We ran DFT (PBE) on B1 Pr9 V4 (P6₃/mmc) and found that its E_f is 0.29 eV/atom. We ran mBJ on Cu2 Fe1 Ge1 S4 (Fmm2) (+4.5% shear, axes [010] and [001]) and found that its total magnetic moment per atom is 0.00 μB per atom. When Al4 C5 Hf1 Zr1 (R3m) is calculated with SevenNet-l3i5 (machine-learned potential), the lowest zone-center optical phonon frequency (negative if imaginary) is 94.09 cm^-1. We ran PBE+D3(BJ) on W2MoReTe8 (Pm) (+0.8% biaxial strain in the (001) plane) and found that its largest W–ligand distance in the first coordination shell is 2.917 Å and its out-of-plane strain normal to (001) is -1.275 %. When orthorhombic cesium lead tribromide (under uniaxial strain of -1% in the [100] direction) is calculated with MACE-MPA-0+D3(BJ) (machine-learned potential), the mean atomic volume is 37.7 Å3/atom. In experiments on unstrained CsPbBr3 (Pnma), the volume is 39.66 Å³/atom (293 K, diffraction). When Nb1 Si8 Ta1 Ti2 (Cm) is calculated with DFT (PBEsol), the E_f is -0.55 eV/atom. When Ge1 Si7 (R3) (ε_biax = +1.6% in the (0001) plane) is calculated with PET-OMat-S (machine-learned potential), the strain energy per atom is 4.769 meV/atom and the direction-averaged in-plane stress σip (positive for tension) is 2.479 GPa. We ran rev-vdW-DF2 on Mo3 Se5 Te3 W1 (P3m1) (pressurized to 4 GPa) and found that its a is 3.340 Å, its c-axis length is 25.69 Å, its density is 8.355 g/cm3, its mean nearest-neighbour distance is 2.577 Å, its d_min(Mo–first shell) is 2.529 Å and its largest Mo–ligand distance in the first coordination shell is 2.703 Å. We ran rev-vdW-DF2 on Ga1 In1 Se2 (P3m1) and found that its calculated minimum direct energy gap is 0.245 eV. When Nb6 Zn7 (R-3m) (ε_biax = -4.5% in the (0001) plane) is calculated with SCAN, the electronic density of states near the Fermi level (within about 0.4 eV) is 0.557 states/eV per atom. When dimagnesium carbide (Fm-3m) (under uniaxial strain of -3.6% in the [001] direction) is calculated with DFT-LDA, the CBM effective mass is 0.27 mₑ. We ran BLYP on Cr1 Si4 W1 (Cmmm) (ε_biax = +0.8% in the (001) plane) and found that its electronic density of states near the Fermi level (within about 0.2 eV) is 0.096 states/eV per atom. When Cd1 Mn1 Se2 (Cm) (ε_biax = +0.8% in the (010) plane) is calculated with DFT (PBEsol), the CBM effective mass is 0.16 mₑ. When Al1 As1 Ga3 P3 (Cm) (under uniaxial strain of -3% in the [010] direction) is calculated with DFT (PBEsol), the mean atomic volume is 20.5 Å3/atom. We ran MACE-MPA-0+D3(BJ) (machine-learned potential) on α-beryllium iodide (Ibam) and found that its mean atomic volume is 32.2 Å3/atom. As measured, BeI2 (Ibam) has a volume of 34.29 Å³/atom (diffraction). We ran DFT (PBE) on Li2 O6 Sn1 Te1 (R3) and found that its elastic stiffness c33 is 241.4 GPa, its elastic stiffness c44 is 98.66 GPa, its Poisson's ratio from the Hill-averaged bulk and shear moduli is 0.217, its vL (polycrystal) is 6.622 km/s, its S-wave velocity of the polycrystalline material is 3.979 km/s and its Debye temperature derived from elastic moduli is 593.5 K. We ran PBE+D3(BJ) on In4SeS3 (P-3m1) (P-3m1 order with 17% unlike pairs) and found that its E_f is -0.57 eV/atom. When Co3 Ge2 Hf3 Si1 (P-62m) is calculated with DFT (PBEsol), the density is 11.35 g/cm3, the mean nearest-neighbour distance is 2.497 Å, the a is 6.296 Å, the c-axis length is 3.776 Å and the mean bond length between the Hf site and its 15 nearest neighbours is 2.936 Å. We ran PET-OMat-S (machine-learned potential) on L10 ZnPd (P4/mmm) and found that its mean atomic volume is 14.5 Å3/atom. When it is measured, the volume is 14.06 Å³/atom (diffraction). When calcite calcium carbonate is calculated with vdW-DF-cx+U, the calculated band gap is 5.07 eV. When 6H-zinc sulphide (+1.6% (0001) biaxial strain, out-of-plane dimension fixed) is calculated with PET-OMat-S (machine-learned potential), the strain energy per atom is 5.326 meV/atom and the direction-averaged in-plane stress σip (positive for tension) is 2.535 GPa. We ran r2SCAN meta-GGA on RhNiAl2 (P4/mmm) (-1.2% uniaxial strain along [001]) and found that its electronic density of states near the Fermi level (within about 0.2 eV) is 0.433 states/eV per atom and its mean Fermi velocity ⟨vF⟩ is 4.459 10⁵ m/s. We ran Stillinger-Weber (force field) on Hg1 Te2 Zn1 (P-4m2) (under uniaxial strain of -1.5% in the [110] direction) and found that its strain energy per atom is 0.771 meV/atom and its uniaxial stress (tension positive) is -0.526 GPa. When zinc-blende indium(III) phosphide (ε_biax = -0.5% in the (001) plane) is calculated with DFT (PBE), the density is 4.599 g/cm3, the mean nearest-neighbour distance is 2.576 Å, the d_min(In–first shell) is 2.576 Å, the largest In–ligand distance in the first coordination shell is 2.576 Å and the out-of-plane strain normal to (001) is 0.522 %. As measured, unstrained InP (F-43m) has a density of 4.78 g/cm³ (single crystal, 298 K). When FeBN2 (P-3m1) (at 2 GPa) is calculated with r2SCAN+rVV10, the calculated band gap is 0.00 eV. When Ge5 N8 Si1 (Pm) (ε_biax = -0.8% in the (001) plane) is calculated with DFT (PBEsol), the strain energy per atom is 2.056 meV/atom and the direction-averaged in-plane stress σip (positive for tension) is -2.962 GPa. We ran PET-MAD-S 1.6 (machine-learned potential) on Mo1 Se4 Sn1 (P2/m) (remark: doubtful: it includes the strain energy of another functional's geometry) and found that its E_f is -0.39 eV/atom. When a sheet of CrTe2 is calculated with DFT (PBE), the workfunction is 5.20 eV. When WZ gallium(III) arsenide (ε_biax = -1.5% in the (0001) plane) is calculated with RPBE, the strain energy per atom is 5.312 meV/atom and the direction-averaged in-plane stress σip (positive for tension) is -2.234 GPa. When F3 Mo1 N3 Te1 (Cm) is calculated with DFT (PBEsol), the density is 3.217 g/cm3, the mean nearest-neighbour distance is 1.670 Å and the lattice angle β of the conventional cell is 110.6 degrees. We ran MACE-MPA-0 (machine-learned potential) on C1 Nb1 Si1 Ta1 (R3m) and found that its mean atomic volume is 14.3 Å3/atom. We ran r2SCAN meta-GGA on N4 Nb1 Ta1 Ti2 (P2/m) (pressurized to 8 GPa) and found that its electronic density of states near the Fermi level (within about 0.2 eV) is 0.412 states/eV per atom.